At the HSE12s level, Ba3LiMg4 (P4/mmm) shows a calculated electronic band gap of 0.00 eV.
At the SCAN0 level, Li2Bi2ZrO4Se2 (I4/mmm) shows a calculated electronic band gap of 3.28 eV.
According to GGA-PBEsol, ordered Ta0.5Nb1.5AsN (No. 8) (P = 1.5 GPa) has a calculated electronic band gap of 0.00 eV.
According to HSE, PbMn4Sc4Si3 (No. 107) (NSP calculation) has a calculated electronic band gap of 0.00 eV.
According to HSE06+D3, orthorhombic SiS2 (under uniaxial strain of +2% in the [001] direction) has a calculated electronic band gap of 4.10 eV.
At the BEEF-vdW level, Tl3Pd4 (No. 148) shows a calculated electronic band gap of 0.00 eV.
According to QSGW, AlSiO3 (No. 162) (+0.5% equibiaxial strain in (0001)) has a calculated electronic band gap of 9.01 eV.
According to MS-PBEl, MoP2 (No. 191) has a calculated electronic band gap of 0.00 eV. In experiments on MoP2 (orthorhombic Cmc21), the band gap is 0 eV (metallic, no gap).
According to optB88-vdW, SnAg2BaTeS2Se (No. 1) has a calculated electronic band gap of 0.62 eV.
At the HLE17 level, C4H5BrClN3 (No. 2) shows a calculated electronic band gap of 2.70 eV.
At the HSE level, Pd7Zr (No. 225) (P = 3 GPa) shows a calculated electronic band gap of 0.00 eV.
At the HSE level, Cu3CoNi4O8 (No. 166) (lattice fixed to that of Pd4CoCu3O8) (remark: doubtful) shows a calculated electronic band gap of 0.00 eV.
According to DSH, SbSeI (No. 186) has a calculated electronic band gap of 1.80 eV. As measured, SbSeI (Pnma) has a band gap of 1.71 eV.
At the HSE12 level, PbCo (No. 12) (lattice fixed to that of CoSn) shows a calculated electronic band gap of 0.00 eV.
According to vdW-DF3-opt1, Nb3Ru2Mo2 (R-3m) has a calculated electronic band gap of 0.00 eV.
At the PBEsol+SOC level, Mn2CdSSe2 (No. 44) (remark: not the ground state; doubtful: the gap is so narrow that the bands may be crossed or inverted) shows a calculated electronic band gap of 0.13 eV.
At the HSE06+D3(BJ) level, AgS2TaO7 (No. 63) (+1.6% equibiaxial strain in (100)) shows a calculated electronic band gap of 3.64 eV.
At the mBEEF level, Sc2C3N6 (R-3c) (at 2.5 GPa) shows a calculated electronic band gap of 3.88 eV.
According to PBEsol+DMFT, ordered MnSi0.5Ge0.5 (No. 4) (-0.8% equibiaxial strain in (001)) has a calculated electronic band gap of 0.00 eV.
According to r2SCAN+rVV10, B11 TiAu (P4/nmm) (-3% biaxial strain in the (110) plane) has a calculated electronic band gap of 0.00 eV.
According to DD-RSH-CAM, C3H6MoN2O6 (P21/m) (at 4.5 GPa) has a calculated electronic band gap of 5.39 eV.
At the rev-vdW-DF2 level, 1T-NbSe2 ([0001], [11-20] shear strain component = +3%) shows a calculated electronic band gap of 0.00 eV. In experiments on unstrained NbSe2 (2H, P63/mmc), the band gap is 0 eV (a metal, no gap).
At the HSE level, NiIr2 (No. 164) (-0.75% equibiaxial strain in (11-20)) shows a calculated electronic band gap of 0.00 eV.
At the HSE06+D3(BJ) level, Hf2SnS4Te2 (P3m1) (-1.6% biaxial strain in the (0001) plane) shows a calculated electronic band gap of 0.00 eV.
At the HSE level, GaAg2NaCl6 (No. 146) shows a calculated electronic band gap of 3.43 eV.
At the TM level, CrAg5 (Cmmm) shows a calculated electronic band gap of 0.00 eV.
According to GGA-PBEsol, Li2Au2La (No. 139) (+0.8% equibiaxial strain in (001)) has a calculated electronic band gap of 0.00 eV.
At the HSE03 level, AgScCa2S4 (No. 10) shows a calculated electronic band gap of 1.42 eV.
At the CAM-B3LYP level, SnPb7S6Se2 (No. 12) (-1.5% equibiaxial strain in (100)) shows a calculated electronic band gap of 2.84 eV.
At the r²SCAN level, Co6NbSi4 (P-6m2) shows a calculated electronic band gap of 0.00 eV.
At the HISS level, 3R-InCuO2 shows a calculated electronic band gap of 2.68 eV.
At the HSE level, YbRuIn2 (Cmcm) shows a calculated electronic band gap of 0.00 eV.